With r²SCAN+U, we obtain for Co$_{4}$Sb$_{2}$O$_{7}$ (space group P3m1, trigonal) a density of 5.04 g/cm³.
Calculations on B1 TiC with PBE yield a bulk modulus of 252 GPa. Experiment gives TiC (Fm-3m) a bulk modulus of 240 GPa.
With HSE06, we obtain for In$_{2}$SiCl$_{6}$ (space group Fm$\bar{3}$m, cubic) a calculated band gap of 2.93 eV.
With r²SCAN+rVV10, we obtain for CoCl$_{2}$ (space group Pnnm, orthorhombic) a density of 3.71 g/cm³, an energy above competing phases of 32 meV/atom and a cohesive energy of 3.58 eV/atom. When CoCl2 (R-3m) is measured, the cohesive energy is 3.42 eV per atom (heats of formation). When CoCl2 (hexagonal, R-3m) is measured, the density is 3.36 g/cm³ (298 K).
Calculations on Mg3Al4Si3N10 (space group P1) with r2SCAN yield a volume of 10.5 Å³/atom.
Calculations on GeTe (space group Pnma) with r²SCAN+rVV10 yield a shear modulus of 14 GPa and a Young's modulus of 36 GPa. When GeTe (R3m) is measured, the shear modulus is 23.4 GPa (ultrasonic pulse-echo time of flight). When GeTe (rhombohedral, R3m) is measured, the Young's modulus is 58.5 GPa (ceramic, 300 K, derived from ultrasonic sound velocities).
Calculations on Sc$_{2}$CuGa$_{3}$ (space group I$\bar{4}$2d, tetragonal) with r2SCAN yield a formation energy of -0.52 eV/atom.
Calculations on Ti$_{2}$S (space group P4/nmm, tetragonal) with PBE yield a formation energy of -0.91 eV/atom.
With HSEsol, we obtain for Cs$_{2}$AgCl$_{4}$ (space group I4/mmm, tetragonal) a largest atomic moment of 0.40 μB and a magnetisation of 0.05 T.
Calculations on LiIrH$_{8}$ (space group I$\bar{4}$, tetragonal) with r²SCAN+D4 yield a formation energy of -0.12 eV/atom.
With r2SCAN, we obtain for Er$_{2}$Rh$_{3}$SiH$_{2}$ (space group Cm, monoclinic) a density of 10.30 g/cm³ and a states at Fermi level of 0.309 per eV per atom.
With r²SCAN+U, we obtain for Sr$_{4}$Fe$_{4}$O$_{11}$ (space group P4/mmm, tetragonal) a density of 5.34 g/cm³ and an energy above competing phases of 17 meV/atom.
With r²SCAN+rVV10, we obtain for V$_{6}$NiGa (space group Pm$\bar{3}$, cubic) a calculated band gap of 0.00 eV.
Calculations on PbIBr (space group Pnma, orthorhombic) with HSEsol yield a volume of 33.1 Å³/atom.
With r2SCAN, we obtain for HfGeO$_{4}$ (space group I4$_{1}$/a, tetragonal) (remark: without LO-TO splitting) a highest zone-center phonon frequency of 800 cm-1.
With r2SCAN, we obtain for YCoC$_{2}$H (space group Amm2, orthorhombic) a net magnetic moment of 0.00 μB/atom.